Computed values

Q: What does PBE+D3(BJ) give for W3VS8 (space group Imm2)?
A: The average volume per atom is 17 Å^3/atom.

Q: What does Stillinger-Weber (force field) give for monoclinic CdHgS$_2$ (space group Cm, no. 8) (-0.5% uniaxial strain along [100])?
A: The average volume per atom is 25 Å^3/atom.

Task: estimate the PET-OMAD-S (machine-learned potential) result for tetragonal HfZrCN (space group P4/mmm, no. 123).
Answer: average volume per atom 12 Å^3/atom

Task: estimate the DFT-PBE result for CdMnTe2 (space group P-3m1) (remark: not the ground state).
Answer: average volume per atom 27 Å^3/atom

Task: estimate the DFT-PBE result for tetragonal KMgYN$_2$ (space group P$\bar{4}$m2, no. 115) (at 3 GPa).
Answer: average volume per atom 20 Å^3/atom

Q: What does PET-MAD-S 1.6 (machine-learned potential) give for trigonal Cd$_4$S$_3$Te (space group P3m1, no. 156)?
A: The average volume per atom is 28 Å^3/atom.

Task: estimate the PET-OMAD-S (machine-learned potential) result for trigonal Ga$_3$P$_2$Sb (space group P3m1, no. 156) (-3% biaxial strain in the (0001) plane).
Answer: average volume per atom 22 Å^3/atom

Task: estimate the DFT-PBE result for Ga3SbAs2 (space group I-4m2).
Answer: average volume per atom 26 Å^3/atom

Q: What does DFT-r2SCAN give for orthorhombic ScAgSTe (space group Pmm2, no. 25)?
A: The average volume per atom is 23 Å^3/atom.

Task: estimate the PBE+D3(BJ) result for SbB5P6 (space group Amm2).
Answer: average volume per atom 16 Å^3/atom

Task: estimate the DFT-PBE result for HfZr (space group P-6m2) (+2% biaxial strain in the (0001) plane).
Answer: average volume per atom 24 Å^3/atom

Q: What does vdW-DF-C09 give for HgO (space group P3221)?
A: The average volume per atom is 14 Å^3/atom.
In the lab, HgO (Imm2) shows a volume of 16.13 Å³/atom (diffraction).